First-principles data

C₁₁H₁₈EuI₂N₄O₃ (space group P1̄) by HSE06 → computed bandgap 0.61 eV
Ti₂Nb₃Zn₃ (space group Pmmm) by r2SCAN → computed bandgap 0.00 eV
PaNp₂S₆ (space group Immm) by r2SCAN → computed bandgap 0.00 eV
K₃SrPu₂O₉ (space group Cm) by HSE06 → computed bandgap 2.42 eV
Bi2NiPdO6 (space group P21/c) by HSE06 → computed bandgap 1.81 eV
HoWO₄Cl (space group C2/m) by GW (G0W0 from r²SCAN) (remark: 4f levels left out) → computed bandgap 6.10 eV
Na2LiIBr6 (space group P1) by HSE06 → computed bandgap 2.38 eV
C₂₅H₃₂N₂O₇ (space group P1) by HSE06 → computed bandgap 5.14 eV
AgZnCo₄Se₈ (space group F4̄3m) by r2SCAN → computed bandgap 0.00 eV
RbMnCr₂O₈ (space group P1̄) by HSE06 → computed bandgap 2.60 eV
NaPb₂IO₆ (space group P2₁/c) by r2SCAN → computed bandgap 3.42 eV
NaY₂BiO₆ (space group R3) by HSE06 → computed bandgap 3.45 eV
Y₅Mg₄Pt₂ (space group Pbam) by r2SCAN → computed bandgap 0.00 eV
Dy(IO₃)₃·2H₂O (space group P1̄) by HSE06 (remark: 4f levels left out) → computed bandgap 5.11 eV
Ti₂Ge₃Si (space group C222₁) by HSE06 → computed bandgap 0.00 eV
LiAmW2O8 (space group P2/c) by r2SCAN → computed bandgap 0.41 eV
CmBN₂ (space group R3̄c) by HSE06 → computed bandgap 3.40 eV
Rb2ZrCl2F4 (space group C2/m) by HSE06 → computed bandgap 6.66 eV
CaTiTa(PO4)3 (space group R3c) by r²SCAN+U → computed bandgap 0.87 eV
PdAuF₅ (space group P1̄) by GW (G0W0 from r²SCAN) → computed bandgap 1.67 eV
smirnite (Bi₂O₂(TeO₃)) by HSE06 → computed bandgap 3.14 eV [experiment: band gap 3.21 eV]
Co₂Pd₂Pt₅ (space group P1̄) by r2SCAN → computed bandgap 0.00 eV
Na₂PuZrTe₄ (space group P2/m) by r²SCAN+rVV10 → computed bandgap 0.00 eV
YBi₃O₄Cl₄ (space group Pmm2) by HSE06 → computed bandgap 3.82 eV